In2ScAl2N5 (space group R3m) was studied in HLE17, where its me* equals 0.25 mₑ. Sr5MgS6 (space group C2/m) was studied in DFT (r2SCAN), where its lattice parameter a equals 7.254 Å, its unit-cell parameter b equals 12.57 Å, its c equals 7.244 Å, its D_calc equals 3.491 g/cm3, its average nearest-neighbour interatomic distance equals 2.872 Å and its conventional unit cell angle β equals 109.5 °. InAuI2 (space group C2/m) (+0.5% axial strain in the [100] direction) was studied in DFT (r2SCAN), where its longest Au bond length in the first coordination shell equals 2.936 Å. Within DFT (r2SCAN), AlGeSb (space group R-3m) is found to have an electronic density of states near the Fermi level (within about 0.2 eV) of 0.060 states/eV per atom. Within DFT (r2SCAN), MgCd2Be2Te5 (space group I-4m2) (remark: without LO-TO splitting) is found to have a highest optical phonon frequency at Γ of 458 cm^-1. Within mBEEF, ordered Ga0.6Al0.4P0.6Sb0.4 (space group Imm2) is found to have a mh* (harmonic average over directions) of 0.266 mₑ. InGeSb (space group P63mc) (in the unit cell of InSnSb) was studied in DFT (r2SCAN), where its average nearest-neighbour interatomic distance equals 2.955 Å and its mean bond length between the Ge site and its 6 nearest neighbours equals 3.014 Å. ordered AgIn0.5Ga0.5Te2 (space group I-4) was studied in hybrid DFT (HSE06), where its calculated band gap Eg equals 1.08 eV. In experiments on AgIn0.5Ga0.5Te2 (alloy, I-42d), the band gap is 1.16 eV (film, 295 K, optical absorption edge). PbSn3Se2S2 (space group Cmmm) was studied in LAK (remark: doubtful: the cell and its end members may not have kept one structure), where its energy of mixing ΔE_mix (reference states: PbSn3Se4 and PbSn3S4, both in space group Cmmm) equals 16.65 meV atom⁻¹. Within rev-vdW-DF2, HgI (space group I4/mmm) (remark: without LO-TO splitting) is found to have a highest optical phonon frequency at Γ of 172 cm^-1. Experimentally, it has a highest zone-centre phonon of 194 cm⁻¹ (Raman and infrared spectroscopy). Within DFT (r2SCAN), Sc2PBi (space group P63/mmc) (+1.5% biaxial strain parallel to (11-20), zero out-of-plane strain) is found to have an electronic density of states near the Fermi level (within about 0.2 eV) of 0.446 states/eV per atom, a strain energy of 5.961 meV atom⁻¹ and a mean in-plane stress σ∥ (positive = tensile) of 2.690 GPa. ZrTa2Ga4 (space group I4/mmm) was studied in MS2, where its E_f equals -0.44 eV/atom. ZrGeS3Se (space group Cmc21) was studied in DFT (LDA), where its mh* (harmonic average over directions) equals 0.454 mₑ. In3Ga3S3TeSe2 (space group P31m) was studied in HSE06+D3(BJ), where its energy of mixing ΔE_mix (reference states: InGaSSe and InGaSTe, both in space group P3m1) equals -0.550 meV atom⁻¹. Within DFT-PBEsol, MoTiCN (space group R3m) (at 7.5 GPa) (remark: without LO-TO splitting) is found to have a highest optical phonon frequency at Γ of 704 cm^-1. Within optB88-vdW, Sr3YO (space group Pm-3m) is found to have a V/N of 31.1 A^3/atom. LaAsO4 (space group I41/amd) was studied in hybrid DFT (HSE06), where its V/N equals 14.9 A^3/atom. Within PBEsol+DMFT, Cs2KRhF6 (space group Fm-3m) is found to have a calculated band gap Eg of 3.81 eV. Within DFT (r2SCAN), CrB-type CaSi (-2% axial strain in the [100] direction) is found to have a wavenumber of the lowest-lying optical phonon at the Brillouin zone centre (negative if imaginary) of 159.2 cm^-1, a dimensionless electron–phonon coupling λel-ph of 0.244 and a mean free path of electrons at 300 K of 10.11 nm. ordered Ta0.5Nb0.5As0.5P0.5 (space group Pc) was studied in DFT (r2SCAN) (remark: without LO-TO splitting), where its highest optical phonon frequency at Γ equals 376 cm^-1. TaNb2Se6H3 (space group Cm) was studied in rev-vdW-DF2, where its mh* (harmonic average over directions) equals 1.405 mₑ and its energy of mixing ΔE_mix (reference states: TaSe2H and NbSe2H, both in space group R3m) equals -0.686 meV atom⁻¹. Within HISS, tetragonal SrHfO3 (space group I4/mcm) (+3% biaxial strain in the (100) plane) is found to have a calculated direct band gap of 6.193 eV. In the lab, SrHfO3 (Pnma) shows a band gap of 6.1 eV (film, spectroscopic ellipsometry). Within r²SCAN+SOC, In3As2 (space group P-3m1) is found to have an electronic density of states near the Fermi level (within about 0.2 eV) of 0.333 states/eV per atom. Co2NbSi2 (space group I4/mmm) was studied in DFT-PBEsol, where its bulk modulus K equals 223 GPa. Within rVV10, tetradymite-type Bi2Te2Se (space group R-3m) (uniaxial [1-100] strain of +3%, laterally clamped) is found to have a strain energy of 6.511 meV atom⁻¹ and a stress along the uniaxial loading direction (positive for tension) of 1.986 GPa. ZrCuAuZn (space group F-43m) was studied in hybrid DFT (HSE06) (remark: doubtful: it includes the strain energy of another functional's geometry), where its E_f equals -0.38 eV/atom. Within DFT (LDA), ZrTiSi (space group I4/mmm) (biaxially strained by +2.4% in the (001) plane) is found to have a V/N of 17.2 A^3/atom. Within DFT (LDA), Cd2HfO4 (space group C2/m) (biaxially strained by +0.75% in the (001) plane) is found to have a strain energy of 0.533 meV atom⁻¹ and a mean in-plane stress σ∥ (positive = tensile) of 1.122 GPa. PbZn4Se2Te3 (space group R3m) was studied in DFT-PBEsol (remark: without LO-TO splitting), where its highest optical phonon frequency at Γ equals 217 cm^-1. rhombohedral BaTiO3 (biaxially strained by +0.8% in the (11-20) plane) was studied in DFT-PBEsol, where its low-frequency dielectric constant equals 47.1. Experimentally, unstrained BaTiO3 (trigonal, R3m) has a static permittivity of 500 (173 to 203 K, approximate, below 1e8 Hz). Within PBEsol+DMFT, HfNbCN (space group P-6m2) is found to have a long-time d-shell moment in the paramagnet (maximum over sites) of 0.051 μ_B, a largest instantaneous d-shell magnetic moment of 1.654 μ_B and a quasiparticle mass enhancement factor m*/mb of 1.029. SrMgAgSn2 (space group I-4m2) (+3% uniaxial strain along [001]) was studied in HSE03, where its calculated band gap Eg equals 0.00 eV.